First-principles data

| Formula | Symmetry | System | Functional | Remark | Result | expt. |
|---|---|---|---|---|---|---|
| NbWS4 | P-3m1, #164 | - | PBE+D3(BJ) | - | density 6.216 g/cm³; mean distance to the nearest neighbour 2.436 Å; lattice constant a 3.226 Å; lattice constant c 24.00 Å; mean distance from the Nb site to its 6 nearest neighbours 2.450 Å | - |
| ZnSiCl6 | R-3, #148 | - | r2SCAN+D3(BJ) | doubtful | hole mass (harmonic mean over directions) 2.178 m_e | - |
| ordered In0.5Ga0.5N | P3m1, #156 | uniaxial strain ∥ [11-20]: +2% | GFN1-xTB (tight binding) | - | volume 15.1 Å³ per atom | - |
| B1 CaS | - | biaxially strained by +2.4% in the (111) plane | GW (G₀W₀@PBE) | - | calculated band gap 4.12 eV | unstrained CaS (Fm-3m): band gap 4.4 eV |
| ordered Sn0.75Ge0.25O2 | C2/m, #12 | uniaxial strain ∥ [010]: -2.4% | PBE0@PBE | - | calculated smallest direct gap 3.619 eV | - |
| CrLaGe3 | P6_3/mmc, #194 | uniaxial ε_[11-20] = +3%, ε⊥ = 0 | vdW-DF-cx | - | calculated band gap 0.00 eV | unstrained CrLaGe3 (hexagonal, P63/mmc): band gap 0 eV (metallic, no gap) |
| Sn2Cu3Ni3 | Amm2, #38 | - | MACE-MPA-0 (machine-learned potential) | - | lowest optical phonon at the zone centre (negative if imaginary) 82.77 cm⁻¹ | - |
| ordered AlAs0.5Sb0.5 | P4/mmm, #123 | under 2 GPa pressure | r²SCAN | - | lattice constant a 3.883 Å; lattice constant c 5.443 Å; density 5.070 g/cm³; mean distance to the nearest neighbour 2.722 Å; shortest distance from As to its first shell of neighbours 2.722 Å; longest distance from As to its first shell of neighbours 2.746 Å | - |
| SrBaF2Cl2 | Imma, #74 | - | PBE+D3(BJ) | - | volume 21.8 Å³ per atom | - |
| WN | P63mc | +3% shear strain between [0001] and [1-100] | r²SCAN | - | mean distance to the nearest neighbour 1.998 Å; shortest distance from N to its first shell of neighbours 1.998 Å; longest distance from N to its first shell of neighbours 2.092 Å | - |
| L10 PtCo | P4/mmm, #123 | - | MS2 | doubtful: it includes the strain energy of another functional's geometry | energy relative to the CsCl type structure -357.6 meV/atom | - |
| Cu3W4 | Fmm2, #42 | - | GGA-PBE | - | calculated band gap 0.00 eV | - |